Computed values

Crystal	Space group	Case	expt.	Method	Remark	Result
Ni2GaGe2	P-3m1	interstitial He	-	r²SCAN	in a cell of 15 atoms	single-atom helium binding energy in the host -1.30 eV; effective volume of one added helium atom 6.1 Å^3
LiAl2Te4	P-3m1	-	-	r²SCAN+rVV10	-	average volume per atom 29.7 A^3/atom
TiInB	P-6m2	-	-	r²SCAN	-	total DOS at the Fermi energy 0.37 per eV per atom
FeGaO3	C2/m, monoclinic	-	FeGaO3 (R3c): bulk modulus = 223 GPa (powder, synchrotron X-ray diffraction in a diamond anvil cell)	r²SCAN+U	-	bulk elastic modulus 172 GPa
FeCo3Pt2	P2/c	neutral Fe vacancy, Fe-rich	-	r²SCAN	-	defect formation enthalpy ΔHf 1.41 eV
BaY5Sb2Te4	P4/mmm	-	-	r²SCAN	-	magnetization M 0.00 μB per atom
Ti4Ru7As6	Im-3m, cubic	-	-	r²SCAN	the magnetic order is undecided	magnetization M 0.00 μB per atom
Ti2W4CdBi2	I4/mmm, tetragonal	-	-	r²SCAN	-	magnetization M 0.00 μB per atom
Ca2MoTeO8	P2	-	-	r²SCAN	-	heat of formation -2.31 eV atom⁻¹
chalcopyrite BeGeN2	-	Ga on the Ge site (Ga_{Ge})	-	the study of a defect (r²SCAN, against HSE06's band edges, with one trapped carrier's self-interaction removed)	-	mid-gap defect formation energy in the most favourable chemical-potential limit 0.62 eV
Ba6Sr21O26	I4mm, tetragonal	-	-	r²SCAN	-	G-modulus 49 GPa; Young modulus 123 GPa
BeGeTeO6	P42nm	-	-	r²SCAN+rVV10, averaged at 300 K	-	average effective mass of holes 1.33 m₀